* Ag3CuS2 [I41/amd]: vdW-DF2 cell volume per atom 23.1 Å3/atom [measured: volume 18.41 Å³/atom (diffraction)]
* Bi12TiO20 [I23]: AM05 K_0 53 GPa
* α-MnSO4: LAK m_spin(Mn) 4.24 μB [measured: ordered moment 4.8 μB (for Mn, 4.2 K, neutron powder diffraction)]
* Bi3CsSe5 [Pnma], on the r2SCAN+rVV10 structure: DD-r²SCANH with r²SCAN's spin-orbit coupling calculated band gap 1.07 eV
* double perovskite FeNaCs2Cl6 [Fm-3m]: PBE+U (remark: the highest of several) longitudinal optical phonon frequency at the Γ point 274 cm-1
* phenakite (Be2SiO4): RPBE enthalpy of formation -2.60 eV atom⁻¹ [measured: formation enthalpy -2145.6 kJ/mol (phenakite, 298.15 K)]
* Zn3P2S8 [P-4n2]: r²SCAN cell volume per atom 21.4 Å3/atom [measured: volume 21.31 Å³/atom (diffraction)]
* Cu2CeSi2 [I4/mmm]: OFR2 enthalpy of formation -0.57 eV atom⁻¹
* BeAl2O4 [Pnma]: LAK calculated E_g^dir 7.61 eV [measured: band gap 9.0 eV (approximate value)]
* cubic CaCsCl3: PBE0 calculated E_g^dir 7.64 eV
* BaMnO3 [P63mc]: r²SCAN+D3 calculated E_g^dir 2.76 eV
* Tl-2212 (Cu2CaBa2Tl2O8): RPBE longitudinal sound velocity 4.10 km s⁻¹, transverse sound speed c_T 2.28 km s⁻¹, θ_D 298 K [measured: Debye temperature 255 K (calorimetric, low-temperature limit)]
* Tl4Ta2S11 [P-1]: HSEsol calculated E_g^dir 2.18 eV
* Heusler Ni2MnSn [Fm-3m]: HSE06+D3 cell volume per atom 13.3 Å3/atom [measured: volume 13.85 Å³/atom (diffraction)]
* L10 PtFe: rVV10 longitudinal sound velocity 4.66 km s⁻¹, transverse sound speed c_T 2.48 km s⁻¹, θ_D 336 K [measured: PtFe (L1_0, P4/mmm): Debye temperature 340 K (correlated Debye model)]
* CaC2-type LuC2: GGA-PBE cell volume per atom 12.8 Å3/atom